First-principles data

Experimentally, LiCrO2 (R-3m) has an ordered moment of 2.68 μB (for Cr, neutron diffraction). When LiCrO2 in Cmc2_1, orthorhombic is calculated with r2SCAN+U, the largest local moment is 2.40 Bohr magnetons, the spontaneous magnetization is 0.00 T and the energy of the lowest non-ferromagnetic order relative to the ferromagnetic state is -56 meV per magnetic atom.